[PBE] D03 AlV3: computed bandgap = 0.00 eV; vs measured: AlV3 (A15, Pm-3n): band gap = 0 eV (a metal, no gap)
[MACE-MPA-0 (machine-learned potential)] ScBi3S2Se2Te2, freestanding sheet: formation energy from the elements = -0.67 eV atom⁻¹
[AM05] RhCo, thin (100)-oriented layer, thickness ≈ 8 Å, indexed as {0001} in the underlying hexagonal cell, Ru substituted for the outermost Co: electron work function = 5.15 eV
[LDA] TiO (P-6m2), (11-20) surface, 7.0 Å film: D(E) averaged from about 0.2 eV below to about 0.2 eV above E_F = 0.879 states/eV per atom
[PBEsol] CaF2-type CoSi2 (1 1 1) surface, d_slab = 6.2 Å: D(E) averaged from about 0.2 eV below to about 0.2 eV above E_F = 0.567 states/eV per atom
[HSE06@PBE] wurtzite AlN (10-10) surface (P63mc), d_slab = 13.5 Å: ionization potential = 6.57 eV; vs measured: AlN (P63mc): ionisation energy = 9.5 eV (air-exposed epitaxial film, unchanged after sputter and anneal, synchrotron ARUPS)
[PBEsol] YAlInN3 (P3m1), (11-20) surface, 8.1 Å film: ionization potential = 3.95 eV
[AM05] CoNiSi4 (R-3m): computed bandgap = 0.00 eV
[r²SCAN] GaAl2P3 (0 1 0) surface (Imm2), d_slab = 5.8 Å (remark: doubtful: it includes the strain energy of another functional's geometry): γ_surf = 1.13 J/m²
[r2SCAN+rVV10] Mg2GeSiN4 (P21), Fe substituting for Si, 1 in 4 (remark: doubtful: it includes the strain energy of another functional's geometry): substitution energy E_sub = 4.89 eV
[PBEsol] MgZnO2 (P3m1), neutral Mg vacancy, 36-atom cell: total magnetic moment per cell = 2 Bohr magnetons, maximum site-projected spin moment = 0.260 Bohr magnetons
[PBE] NbZrO4 (P-4m2), silicon at the niobium position, doped at 1 in 4, biaxially strained by -2.4% in the (001) plane (remark: doubtful: it includes the strain energy of another functional's geometry): substitution energy E_sub = -1.16 eV
[MACE-MPA-0 (machine-learned potential)] Ba2SrPbO (P4/mmm): Voigt–Reuss–Hill shear modulus = 23.81 GPa, modulus of elasticity (Hill average) = 58.96 GPa, highest zone-center phonon frequency of the computed cell = 152.9 1/cm, Poisson's ratio from the Hill-averaged bulk and shear moduli = 0.238, longitudinal wave speed c_L in a polycrystal = 3.385 km/s, aggregate shear-wave velocity V_S = 1.984 km/s
[PBE] hcp Au (P63/mmc) (remark: doubtful): D(E) averaged from about 0.4 eV below to about 0.4 eV above E_F = 0.281 states/eV per atom
[MS2] Ti2GaSi, (010) film, about 10 Å thick (on the ordered crystal's own axes), with Cd for the outermost Ga: D(E) averaged from about 0.2 eV below to about 0.2 eV above E_F = 0.681 states/eV per atom, spin polarization around the Fermi energy = -16.23 %, maximum site-projected spin moment = 0.923 Bohr magnetons
[PBEsol] RuCoNi (P3m1), (11-20) surface, 6.5 Å film: D(E) averaged from about 0.2 eV below to about 0.2 eV above E_F = 1.537 states/eV per atom, spin polarization around the Fermi energy = -20.75 %, maximum site-projected spin moment = 1.807 Bohr magnetons
[HSE06@PBE] Ge2SSe (Pmc21), freestanding sheet, 1-layer-thick film: computed bandgap = 1.83 eV; vs measured: bulk Ge2SSe (alloy, Pnma): band gap = 1.28 eV (optical absorption)
[r²SCAN] orthorhombic tridymite (SiO2) (C2221), (1 1 0)-oriented surface, d_slab = 13.2 Å: conduction band minimum below the vacuum level = 4.65 eV; vs measured: SiO2 (phase not stated): electron affinity = 0.9 eV
[PBEsol] Ru (Fm-3m): D(E) averaged from about 0.4 eV below to about 0.4 eV above E_F = 1.073 states/eV per atom, Voigt–Reuss–Hill shear modulus = 198.3 GPa, modulus of elasticity (Hill average) = 498.7 GPa, stiffness matrix element C11 = 519.4 GPa, stiffness matrix element C12 = 254.8 GPa, stiffness matrix element C44 = 260.1 GPa; vs measured: Ru (P63/mmc): Young's modulus = 412 GPa (approximate); Ru (hcp, P63/mmc): shear modulus = 173 GPa (298 K, annealed)
[HSE06@PBE] 1T-SnSe2 (P-3m1), freestanding sheet, number of layers: 3: ionization potential = 6.35 eV
[PBEsol] Co2ZrSi2 (I4/mmm): V/N = 13.1 Å³ per atom
[PBEsol] Zr4TiC5 (C2/m) (remark: doubtful): D(E) averaged from about 0.4 eV below to about 0.4 eV above E_F = 0.150 states/eV per atom
[WC] Li2TaSbO6 (R-3), neutral vacant tantalum site, periodic cell with 40 atoms: computed largest E_g near the Fermi energy = 2.517 eV, computed gap between the highest occupied and lowest unoccupied levels = 0.000 eV
[PET-MAD-S 1.6 (machine-learned potential)] YScAs2 (P4/mmm), (110) surface, 5.6 Å film: γ_surf = 0.74 J/m²
[PBEsol] MoSiC2 (P3m1), niobium at the molybdenum position (site 1 of 2), 1 out of 8: substitution energy E_sub = -0.57 eV
[r2SCAN+D3(BJ)] CuPt-ordered InAlP2 (11-20) surface, d_slab = 8.0 Å: ionization potential = 5.79 eV
[PBEsol] L12 ScPd3 (1 1 1) surface, d_slab = 4.6 Å: ⟨d_NN⟩ = 2.665 Å, slab thickness between the outermost nuclei = 2.231 Å, shortest interatomic distance = 2.665 Å
[PBEsol] Cd4ZnS3Se2 (R3m): stiffness matrix element C13 = 42.54 GPa, stiffness matrix element C33 = 101.0 GPa, stiffness matrix element C44 = 15.41 GPa, Poisson's ratio from the Hill-averaged bulk and shear moduli = 0.362
[PBE] RbHg2 (Imma), (100) surface, 8.0 Å film: electron work function = 1.78 eV
[rev-vdW-DF2] HfPtS4 (C2/m), neutral vacant platinum site, vs. pure elements, 36 atoms/cell (remark: doubtful: it includes the strain energy of another functional's geometry): defect formation enthalpy ΔH_f = 3.95 eV
[PBE+D3(BJ)] CdZn4S4Te (11-20) surface (R3m), d_slab = 6.0 Å: conduction band minimum below the vacuum level = 3.52 eV
[r²SCAN] AlB2-type CaGa2 (11-20) surface, d_slab = 4.3 Å: electron work function = 3.46 eV